Calculated properties

rhombohedral ordered In0.8Ga0.2As (R3m, #160) by MACE-MPA-0 (machine-learned potential) -> B_0 53 GPa
rhombohedral B5P3As2 (R3m, #160) by GFN1-xTB (tight binding) -> electron effective mass 0.45 m_0
orthorhombic Cd3PBi (Cmme, #67) by PBE+D3(BJ) (remark: doubtful) -> average DOS within approximately ±0.2 eV of the Fermi level 0.327 states/eV per atom
rhombohedral dicalcium nitride (R-3m, #166) by r2SCAN+D3(BJ) -> atomic volume 23.6 A^3/atom; vs observed: volume = 24.02 Å³/atom (298 K, diffraction)
orthorhombic CsSnI2Br (Imma, #74), ordered variant in C2/m by PBE -> B_0 16 GPa
trigonal Ni5CuSn6 (P-3m1, #164) by PBEsol -> B_0 122 GPa
cubic BTO (Pm-3m, #221), under biaxial strain of +1% in the (001) plane by PBEsol -> harmonic average of the effective mass of holes over crystal directions 1.134 m_0
orthorhombic AlB3N4 (Imm2, #44) by GFN1-xTB (tight binding) (remark: doubtful: it relaxed to a cell whose proportions differ from the given one's by over 8%) -> electron effective mass 1.40 m_0
monoclinic MnSnN2 (C2/m, #12) by MACE-MPA-0 (machine-learned potential) -> atomic volume 12.0 A^3/atom
orthorhombic Cs2MnS2 (Ibam, #72) by PBEsol -> computed band gap 0.99 eV
monoclinic Ge2SiC (Cm, #8) by PBEsol -> average DOS within approximately ±0.2 eV of the Fermi level 0.086 states/eV per atom
hexagonal boron nitride (P6_3/mmc, #194) by GW (G0W0 from PBE) -> computed band gap 5.24 eV; vs observed: band gap = 6.4 eV (hexagonal, approximate)
Ca3PbS (Pm-3m), at 1 GPa by PBE0 -> computed band gap 1.04 eV
SC16 aluminum arsenide by LDA -> B_0 74 GPa; vs observed: AlAs (F-43m): bulk modulus = 77.2 GPa
tetragonal Cu4TiS4 (I-42m, #121) by PBEsol -> harmonic average of the effective mass of holes over crystal directions 1.273 m_0
trigonal AgInSn2 (P-3m1, #164) by WC -> average DOS within approximately ±0.2 eV of the Fermi level 0.402 states/eV per atom, average Fermi velocity 8.985 10⁵ m/s
TaV3C4 (Cmmm) by vdW-DF-cx (remark: doubtful: it includes the strain energy of another functional's geometry) -> E_form -0.60 eV/atom
Bi2RuFeO6 (C2/m), at 4.5 GPa by PBEsol -> average DOS within approximately ±0.2 eV of the Fermi level 0.650 states/eV per atom, spin polarization near the Fermi level -33.25 %, largest on-site spin moment 2.537 μ_B
hexagonal Gd3Ag2As3 (P6_3/mmc, #194) by PBE+U -> lattice parameter a 4.372 Å, unit-cell parameter c 22.47 Å
MgHf2O5 (Cmcm), +1.5% uniaxial strain along [001] by PBEsol -> distance from Mg to its farthest first-shell neighbor 2.291 Å, mean transverse strain ε_trans -0.305 %
Heusler ScPd2In (Fm-3m) by r2SCAN -> average DOS within approximately ±0.2 eV of the Fermi level 0.477 states/eV per atom, average Fermi velocity 6.829 10⁵ m/s
CoAlO3 (R-3), at 3 GPa by MS2 (remark: doubtful) -> harmonic average of the effective mass of holes over crystal directions 3.820 m_0
rock-salt titanium mononitride (Fm-3m, #225) by PBEsol -> average DOS within approximately ±0.2 eV of the Fermi level 0.401 states/eV per atom, average Fermi velocity 7.377 10⁵ m/s
tetragonal strontium magnesium molybdate, uniaxial [100] strain of +1.2% by PBEsol -> E_strain 1.070 meV atom⁻¹, uniaxial stress (tension positive) 2.327 GPa
HfTa3C4 (C2/m), +1% biaxial strain in the (100) plane by PBE -> average DOS within approximately ±0.2 eV of the Fermi level 0.295 states/eV per atom
trigonal Mo4BCP2 (P-3m1, #164) by SevenNet-0 (machine-learned potential) -> B_0 280 GPa
rock-salt lithium hydride, uniaxial [110] strain of -3% by r2SCAN (remark: without LO-TO splitting) -> maximum zone-center phonon frequency (no LO-TO splitting) 668 1/cm; vs observed: unstrained LiH (Fm-3m): highest zone-centre phonon = 592 cm⁻¹ (zone-centre TO phonon)
2H-WS2 (P63/mmc), -2.25% uniaxial strain along [11-20] by r2SCAN+D3(BJ) -> computed minimum vertical band gap 2.023 eV; vs observed: unstrained WS2 (P63/mmc): smallest direct gap = 1.98 eV (300 K, A exciton transition energy, exciton binding not added)
orthorhombic TaMo3S6Se2 (Imm2, #44), [100] axis strained by +2%, remaining dimensions unchanged by GFN1-xTB (tight binding) -> computed band gap 0.00 eV
rhombohedral NaAgCl2 (R-3m, #166) by PBE -> G_VRH 7.19 GPa, VRH Young's modulus 20.03 GPa, elastic stiffness c11 44.44 GPa, elastic stiffness c12 26.86 GPa, elastic stiffness c13 24.47 GPa
orthorhombic antimony selenoiodide (Pnma, #62), [100] axis strained by +1%, remaining dimensions unchanged by PBEsol+D3(BJ) (remark: doubtful) -> harmonic average of the effective mass of holes over crystal directions 0.614 m_0
rhombohedral PbMnI4 (R-3m, #166), under biaxial strain of +0.5% in the (0001) plane by LDA+U -> total magnetic moment per atom 0.83 Bohr magnetons per atom